Simulation summary

r2SCAN+rVV10 run on NbS2Cl2 (space group C2/m) finished: energy of exfoliation = 15.0 meV/Å^2
r2SCAN run on Ba2Ac3As4 (space group C2/m) finished: volume = 38.7 Å³ per atom
HSE06 run on CsLaNb2O7 (space group P4/mmm) finished: calculated bandgap = 3.07 eV
r2SCAN+rVV10 run on RbReNCl5 (space group I4/mmm) finished: maximum magnetic moment on an individual atom = 0.94 μB, saturation magnetisation μ_0M_s = 0.00 T, ferromagnetic stabilization energy relative to the lowest competing magnetic order = -116.3 meV per magnetic atom
DD-r2SCANH run on α-Ca2SiO4 (space group P-3m1) finished: DD-r²SCANH E_g(min. direct) − E_g(fundamental) = 0.00 eV
r2SCAN run on Li2CoW2O8 (space group P-1) finished: calculated density = 7.00 g/cc, decomposition energy (negative if stable) = -8 meV atom⁻¹, cohesive energy (E_coh) = 5.81 eV atom⁻¹
r2SCAN run on NaSe (space group P63/mmc) finished: volume = 25.3 Å³ per atom
r2SCAN+U run on CoRe2O8 (space group Cm) finished: calculated minimum direct band gap = 3.23 eV
HSE06 run on HgHfN2 (space group R-3m) finished: calculated bandgap = 1.48 eV
r2SCAN+U run on K3Cr4F12 (space group R-3) finished: calculated minimum direct band gap = 1.10 eV
r2SCAN+rVV10 run on Tl2GeBr6 (space group Fm-3m) finished: formation energy = -0.76 eV atom⁻¹
HSE06 run on CdTe2 (space group Pa-3) finished: calculated bandgap = 1.05 eV; vs expt.: CdTe2 (Pa-3): band gap 1.08 eV (film, indirect gap)
r2SCAN+rVV10 run on EuSe (space group Pm-3m) finished: total magnetic moment per atom = 3.50 Bohr magnetons per atom; vs expt.: EuSe (rock salt, Fm-3m): saturation moment per atom 3.5 μB (0 K, saturation magnetisation)
PBEsol run on Ta2MoOs (space group Fm-3m) finished: electron-phonon resistivity at 300 K = 7.3 μΩ cm
PBE run on K2HfSe3 (space group Cmc21) finished: calculated density = 4.09 g/cc, decomposition energy (negative if stable) = -125 meV atom⁻¹, cohesive energy (E_coh) = 4.02 eV atom⁻¹
PBE run on A15 Ti3Hg finished: incompressibility = 119 GPa